First-principles data

Ni$_{2}$GeSi (space group Pmn2$_{1}$) (+1% uniaxial strain parallel to [010]) was studied in PET-OMat-S (machine-learned potential), where its volume equals 12.9 Å3/atom.

MnAlSn intermetallic (space group P4/nmm) was studied in SevenNet-l3i5 (machine-learned potential), where its volume equals 17.1 Å3/atom.

Within SevenNet-0 (machine-learned potential), MnNiP (manganese nickel phosphide) (space group P$\bar{6}$2m) (-3.6% (0001) biaxial strain) is found to have a volume of 11.0 Å3/atom.

HfTi$_{2}$O$_{6}$ (hafnium titanium oxide) (space group C2) was studied in MACE-MPA-0 (machine-learned potential), where its volume equals 20.6 Å3/atom.

MgHgTe$_{10}$ (magnesium mercury telluride) (space group C2/m) was studied in PBEsol, where its volume equals 31.5 Å3/atom.

Within LDA, SnGe$_{3}$ (tin germanide) (space group P3m1) is found to have a volume of 24.5 Å3/atom.

MgZn$_{3}$O$_{4}$ (magnesium zinc oxide) (space group Pmm2) (under an applied pressure of 10 GPa) was studied in PBEsol, where its volume equals 11.1 Å3/atom.

Within PET-MAD-S 1.6 (machine-learned potential), PtPdSe$_{2}$S$_{2}$ (space group P2$_{1}$/c) (-0.8% (001) biaxial strain) is found to have a volume of 22.2 Å3/atom.

Within rigid-ion Morse (force field), BaSrZr$_{2}$O$_{6}$ (barium strontium zirconium oxide) (space group Fm$\bar{3}$m) (under an applied pressure of 7.5 GPa) is found to have a volume of 14.0 Å3/atom.

Within vdW-DF2, MgZrO$_{3}$ (magnesium zirconium oxide) (space group Cm) is found to have a volume of 13.0 Å3/atom.

Ag$_{2}$ClI (space group P4mm) was studied in GFN1-xTB (tight binding) (remark: doubtful: it relaxed to a cell whose proportions differ from the given one's by over 8%), where its volume equals 26.0 Å3/atom.

TaSiC2 (space group P3m1) was studied in SevenNet-0 (machine-learned potential), where its volume equals 12.2 Å3/atom.

Within rev-vdW-DF2, NbSTe (space group R3m) is found to have a volume of 23.5 Å3/atom.

InAlO$_{3}$ (indium aluminum oxide) (space group R32) was studied in MACE-MPA-0+D3(BJ) (machine-learned potential), where its volume equals 10.7 Å3/atom.

Within optB88-vdW, skutterudite RhSb$_{3}$ is found to have a volume of 26.8 Å3/atom. In experiments on it, the volume is 24.59 Å³/atom (diffraction).

Sc2MgO4 (space group R3m) was studied in rigid-ion Morse (force field), where its volume equals 12.5 Å3/atom.